First-principles data

spinel Cr2NiO4 (Fd-3m, cubic) (+4.5% isotropic strain within the (001) plane) was studied in optB88-vdW, where its computed bandgap equals 0.00 eV. In the lab, unstrained Cr2NiO4 (spinel, Fd-3m) shows an optical gap of 1.8 eV (ceramic, 298 K, UV-Vis absorption). 2H-GaP was studied in GW (G0W0 from PBE), where its computed bandgap equals 2.02 eV. Experimentally, GaP (P63mc) has a band gap of 2.19 eV (nanostructure, film, 10 K, photoluminescence excitation). Within HSE06@PBE, ZnPdP4 (Pc, monoclinic) (uniaxially strained by -2% along [001]) is found to have a computed bandgap of 0.94 eV. LuScO3 (R3m) was studied in PW91, where its computed bandgap equals 2.87 eV.